Simulation summary

## Bi₃Co₄SbZr₄ (space group P4̄3m)
PBEsol results
hole effective mass (harmonic mean over directions): 1.215 m_e
ZrCoBi–ZrCoSb mixing energy (F4̄3m endmembers as reference): 2.304 meV/atom

## HfO₄Sn (space group P2₁/c), (001) slab, 8.0 Å thick layer
r2SCAN results
electron affinity χ: 3.87 eV

## As₂Ga₃Sb (space group Imm2)
PET-OMAD-S (machine-learned potential) results
cell volume per atom: 24.5 A^3/atom

## GeNiSi (space group F4̄3m), (110) slab, 7.8 Å thick layer
PBE results
surface energy σ: 0.87 J/m2

## In2GaP3 (space group I-4m2), (100) surface, 6.1 Å film
PBEsol results
ionization potential: 5.17 eV

## FeB-type lanthanum monosilicide (space group Pnma), (010) slab, 4.0 Å thick layer
PBE results
electron affinity χ: 2.28 eV

## MnCo (space group Pm-3m), (110) surface, 4.0 Å film
PBEsol results
density of states N(E) averaged over approximately EF ± 0.2 eV: 1.608 states/eV per atom
spin polarization near the Fermi level: 39.81 %
highest spin magnetic moment among all atomic sites: 2.807 Bohr magnetons

## ordered Hf₀.₄Zr₀.₆N (space group C2/m), neutral nitrogen interstitial, 30-atom supercell, elemental reference states
r2SCAN results
remark: doubtful: it includes the strain energy of another functional's geometry
energy of formation: 2.36 eV

## tetratantalum hafnium pentacarbide (space group R3̄m)
PBEsol results
length of lattice vector a: 3.162 Å
unit-cell parameter c: 38.70 Å

## ordered In₀.₇₅Ga₀.₂₅Se (space group Pm), two-dimensional (2D) nanosheet, layer count 1
HSE06 results
calculated band-gap energy: 2.45 eV

## Cd₃SeTe₂ (space group Imm2), (010) slab, 6.7 Å thick layer
LAK results
ionization potential: 5.62 eV

## ordered Sn₀.₅Si₀.₅O₂ (space group Pmn2₁)
PBEsol+D3(BJ) results
remark: doubtful: it includes the strain energy of another functional's geometry
formation energy: -2.19 eV/atom

## MgO₂Sn (space group P2₁/m), (010) slab, 7.0 Å thick layer
LDA results
calculated band-gap energy: 1.68 eV

## gallium monophosphide
PBE+D3(BJ) results
cell volume per atom: 20.7 A^3/atom
measured: volume = 20.24 Å³/atom (diffraction)

## CoFe (space group Pm3̄m)
PBEsol results
cell volume per atom: 10.9 A^3/atom
measured: volume = 11.66 Å³/atom (diffraction)

## rock-salt lithium chloride (space group Fm3̄m)
PBEsol results
calculated smallest direct gap: 6.352 eV
measured: band gap = 9.4 eV (rock salt, mostly low-temperature values)